DFT results

Nb<sub>11</sub>Ti (Immm), pressure: 4 GPa; DFT (r2SCAN); cell volume per atom 17.5 Å³/atom
Al<sub>2</sub>As<sub>3</sub>In<sub>4</sub>Sb<sub>3</sub> (P-4m2); DFT (r2SCAN); cell volume per atom 29.8 Å³/atom
PbSeSnTe (P4/nmm); PET-MAD-S 1.6 (machine-learned potential) (remark: doubtful: it includes the strain energy of another functional's geometry); formation enthalpy -0.47 eV per atom
Mn<sub>4</sub>NiTa<sub>5</sub> (P4/mmm), pressure: 16 GPa; DFT-PBEsol; N(E) within ~0.2 eV of E<sub>F</sub> 0.544 states/eV per atom
BInNbTa (P-3m1); DFT (r2SCAN); formation enthalpy -0.47 eV per atom
As<sub>2</sub>Li<sub>2</sub>MnO<sub>7</sub> (C2/c); DFT (r2SCAN); largest on-site spin moment 4.530 μ_B
Hf2OsIn (P4/mmm); PET-OMat-S (machine-learned potential); lowest optical phonon frequency at Γ (imaginary shown as negative) 68.09 cm-1
C<sub>2</sub>GeNb (P3m1), +1% equibiaxial strain in (0001); DFT (r2SCAN); out-of-plane strain normal to (0001) -0.576 %
Fe<sub>3</sub>GeMn<sub>2</sub> (P6<sub>3</sub>/mmc); DFT (LDA) (remark: doubtful: it includes the strain energy of another functional's geometry); formation enthalpy 0.23 eV per atom
AuNaTe<sub>2</sub> (C2/m), -1% equibiaxial strain in (001); SOGGA; cell volume per atom 30.3 Å³/atom
BiS<sub>3</sub>Sb<sub>3</sub> (R-3m), +2% equibiaxial strain in (0001); HSE06+D3(BJ); N(E) within ~0.4 eV of E<sub>F</sub> 0.078 states/eV per atom
C<sub>6</sub>H<sub>10</sub>O<sub>6</sub> (C2); rVV10; cell volume per atom 8.7 Å³/atom; vs experiment: volume = 9.23 Å³/atom (296 K, diffraction)